DFT results

| Formula | Symmetry | System | Method | Volume [Å³ per atom] | measured |
|---|---|---|---|---|---|
| Rb2ZnO2 (rubidium zinc oxide) | #139 | - | HSE06 | 24 | Rb2ZnO2 (P21/c): volume 21.15 Å³/atom (diffraction) |
| InSbS4 | #10 | -0.5% [010] uniaxial strain | r²SCAN+D3(BJ) | 23 | - |
| Fe2Si (iron silicide) | #164 | (0001) plane strained biaxially by -0.5% | PBEsol | 10 | - |
| V6Mo3Mn2Cr intermetallic | #65 | - | r2SCAN | 13 | - |
| K4Pb2Bi3Sb (potassium lead bismuth antimonide) | #8 | - | PET-MAD-S 1.6 (machine-learned potential) | 44 | - |
| Sc4TiVCo6 | C2/m | - | PET-OMat-S (machine-learned potential) | 14 | - |
| Th3Te3H3IBr2 | #8 | - | SevenNet-0+D3(BJ) (machine-learned potential) | 26 | - |
| PtPdNi2Si2 (platinum palladium nickel silicide) | #99 | +0.8% [001] uniaxial strain | PBEsol | 12 | - |